DFT results

Crystal & Symmetry & System & Theory & Remark & Result & expt. \\
\hline
SnAu$_4$Pd & C2/m & +2.25% biaxial strain in the (010) plane & LDA & - & theoretical band gap 0.00 eV & - \\
Mg2RuInGa2 & C2/m & - & r2SCAN+rVV10 & doubtful: the cell and its end members may not have kept one structure & energy of mixing from Mg2RuGa3 and Mg2RuIn3 in the R-3m structure 23.57 meV/atom & - \\
RuTa$_3$ & Immm & - & r²SCAN & - & density 15.94 g/cm³; mean distance to the nearest neighbour 2.769 Å; lattice constant a 3.197 Å; lattice constant b 4.538 Å; lattice constant c 9.244 Å; mean distance from the Ta site to its first shell of neighbours 2.948 Å & - \\
ordered InAs$_{0.4}$Sb$_{0.6}$ & R3m & +1.5% biaxial strain in the (11-20) plane & r2SCAN+D4 & - & volume 32.8 Å³ per atom & - \\
In2Al3P2Sb3 & R3m & at 1 GPa & PET-OMat-S (machine-learned potential) & - & volume 28.0 Å³ per atom & - \\
NaAlSnO4 (sodium aluminum tin oxide) & I-4 & - & PBEsol & - & mean electron effective mass 0.45 electron masses & - \\
Y$_3$GeSe$_2$ & C2/m & - & PBEsol & - & volume 23.7 Å³ per atom & - \\
Zn$_2$AgMg & I$\bar{4}$m2 & - & WC & - & theoretical band gap 0.00 eV & - \\
Mg3Zn2Se5 & I-4m2 & +2% uniaxial strain along [110] & PBEsol & without LO-TO splitting & highest zone-center phonon frequency 335 cm⁻¹ & - \\
anhydrite (anhydrous calcium sulfate) & Cmcm & +1.6% uniaxial strain along [100] & r²SCAN & - & lowest optical phonon at the zone centre (negative if imaginary) 59.52 cm⁻¹; mean lattice thermal conductivity at 300 K 5.433 W/(m K); mean lattice thermal conductivity at 300 K with a single isotope of each element 5.488 W/(m K) & unstrained CaSO4 (anhydrite, Cmcm): thermal conductivity 5.1 W/(m K) \\
NiVBaSb$_2$ & I$\bar{4}$m2 & - & PBEsol & - & formation energy -0.43 eV per atom & - \\
ordered BeS$_{0.5}$Se$_{0.5}$ & I$\bar{4}$2d & - & PET-OMat-S (machine-learned potential) & - & lowest optical phonon at the zone centre (negative if imaginary) 161.1 cm⁻¹; mean lattice thermal conductivity at 300 K 54.39 W/(m K); lattice thermal conductivity across the c axis at 300 K 54.34 W/(m K); lattice thermal conductivity along the c axis at 300 K 54.49 W/(m K); mean lattice thermal conductivity at 300 K with a single isotope of each element 69.12 W/(m K) & - \\
Au$_3$P$_2$ & P$\bar{4}$m2 & - & PBEsol & - & theoretical band gap 0.00 eV & - \\
dibismuth tetroxide & C2/c & -2.4% uniaxial strain along [100] & r²SCAN & - & lowest optical phonon at the zone centre (negative if imaginary) 58.24 cm⁻¹ & - \\
ScCo4Zn & F-43m & +1.5% uniaxial strain along [111] & r2SCAN+rVV10 & - & density of states within about 0.2 eV of the Fermi level 0.954 states/eV per atom; spin polarisation near the Fermi level -54.05 %; largest spin moment on one atom 1.747 μB; energy relative to the unstrained cell 1.176 meV/atom; uniaxial stress, positive in tension 2.138 GPa & - \\
ordered Ga$_{0.25}$Al$_{0.75}$As & P3m1 & - & GFN1-xTB (tight binding) & without LO-TO splitting & highest zone-center phonon frequency 361 cm⁻¹ & - \\
CuTiMg$_2$ & I4/mmm & on the lattice of Mg2ZrCu & r2SCAN+SOC & - & density of states within about 0.2 eV of the Fermi level 0.596 states/eV per atom & - \\
delafossite CuLaO$_2$ & - & -1.2% biaxial strain in the (0001) plane & r2SCAN+D3(BJ)-ATM+SOC & - & energy relative to the unstrained cell 2.841 meV/atom; mean in-plane stress, positive in tension -2.134 GPa & - \\
LiSnNO & R3m & on the lattice of LiGeNO & B1WC & - & theoretical band gap 2.79 eV & - \\
dititanium trisulfide & R$\bar{3}$m & - & optB86b-vdW & - & density of states within about 0.2 eV of the Fermi level 0.485 states/eV per atom & - \\
SnMgLi$_2$Se$_2$Te$_2$ & C2 & - & r2SCAN+rVV10 & - & volume 28.4 Å³ per atom & - \\
indium orthoniobate & F$\bar{4}$3m & - & r2SCAN+D3(BJ) & without LO-TO splitting & highest zone-center phonon frequency 993 cm⁻¹ & InNbO4 (P2/c): highest zone-centre phonon 817 cm⁻¹ (powder, Raman spectroscopy) \\
AlIrMnTa & F$\bar{4}$3m & +1.5% uniaxial strain along [111] & PBEsol & - & volume 14.0 Å³ per atom & - \\
arsenic sulfoiodide & P3m1 & - & PET-OMat-S+D3(BJ) (machine-learned potential) & - & volume 26.3 Å³ per atom & - \\